Computed values

mBJ gives O replacing F in CrF3 (chromium(III) fluoride) [R-3c] (1 in 24) (remark: doubtful) a net magnetic moment of the simulation cell (spin only) of 23 μB and a highest spin magnetic moment among all atomic sites of 2.768 μB.
hybrid DFT (HSE06) predicts that the (110) surface plane of coloradoite (mercury telluride) (13.8 Å film) has an electron affinity of 4.37 eV. In the lab, HgTe (F-43m) shows an electron affinity of 5.5 eV.
DFT (PBEsol) gives B3 magnesium telluride a computed band gap of 2.22 eV. When MgTe (F-43m) is measured, the band gap is 3.5 eV (quoted in the Experimental column of Table 1).
PBE+D3 predicts that the Si2CGe (11-20) surface [R3m] (7.1 Å film) has a work function of 4.67 eV.
DFT (PBE) gives the RbLiS (100) surface [P4/nmm] (10.9 Å film) (remark: doubtful: it includes the strain energy of another functional's geometry) a surface energy σ of 0.41 J m⁻².
MACE-MPA-0 (machine-learned potential) predicts that monoclinic niobium ditelluride [C2/m] has a V/N of 27.6 Å^3/atom. In the lab, NbTe2 (C2/m) shows a volume of 26.20 Å³/atom (diffraction).
DFT (PBE) predicts that SrCaMg4 [P6_3mc] has a V/N of 29.8 Å^3/atom.
SevenNet-0 (machine-learned potential) gives Ti2TaPd3Si3 [Amm2] a ΔH_f of -0.79 eV atom⁻¹.
DFT (LDA) predicts that HfGeO4 (hafnium germanate) [Cmmm] has a computed largest eigenvalue gap in the neighborhood of the Fermi level of 1.633 eV and a computed energy gap between occupied and unoccupied states of 1.633 eV.
PBE+D3(BJ) gives a free-standing 2D crystal of β-indium monoselenide [P6_3/mmc] (1 layer) an electron affinity of 4.37 eV. Experimentally, InSe (layered, R3m) has an electron affinity of 4.45 eV (few layers).
BLYP gives the ZrTi4N5 (100) surface [C2/m] (13.1 Å film) a mean density of states in a window of roughly ±0.2 eV centred on E_F of 0.377 states/eV per atom.
MACE-MPA-0 (machine-learned potential) gives FeCo3PtNi3 [P-4m2] a V/N of 11.7 Å^3/atom.
DFT (PBEsol) predicts that InAlO3 [C2/m] (remark: doubtful) has a harmonic average of the effective mass of holes over crystal directions of 0.869 m_0.
DFT (PBEsol) gives the (110) surface of Li2AgCd [F-43m] (9.1 Å film) a mean density of states in a window of roughly ±0.2 eV centred on E_F of 0.533 states/eV per atom.
DFT (r2SCAN) gives WSnSe4 [Imma] a V/N of 26.2 Å^3/atom.
revPBE predicts that the (11-20) surface plane of CdSiP2 (cadmium silicon phosphide) [R3m] (5.9 Å film) has a computed band gap of 0.00 eV. When bulk CdSiP2 (chalcopyrite, I-42d) is measured, the band gap is 2.2 eV (0 K).
DFT (PBE) predicts that the (001) surface of RuCoAl2 [P21] (9.3 Å film) has a mean density of states in a window of roughly ±0.2 eV centred on E_F of 1.087 states/eV per atom.
PET-OMat-S (machine-learned potential) predicts that the IrCoCdSi (110) surface [P4mm] (8.0 Å film) has a surface energy σ of 1.45 J m⁻².
hybrid DFT (HSE06) predicts that a free-standing 2D crystal of WMoTe4 [Pmma] (3 layers) has an E_vac − E_VBM of 5.02 eV.
DFT (PBEsol) predicts that ZrTiAl2Sb2 [F222] has a mean density of states in a window of roughly ±0.4 eV centred on E_F of 0.460 states/eV per atom.
DFT (r2SCAN) gives NaLi3F4 [Pm-3m] a V/N of 9.3 Å^3/atom.
DFT (LDA) gives TiMo3C2N2 [P-3m1] a mean density of states in a window of roughly ±0.2 eV centred on E_F of 0.298 states/eV per atom.
hybrid DFT (HSE06) predicts that Cd replacing Ga in GaAlB2N4 [P3m1] (1 in 4) has a computed energy gap between occupied and unoccupied states of 0.000 eV.
DFT (PBEsol) predicts that the alpha-tungsten (110) surface (6.7 Å film) has a work function of 4.93 eV. Experiment gives it a work function of 5.25 eV (bcc, single crystal, (110) face, field emission retarding potential).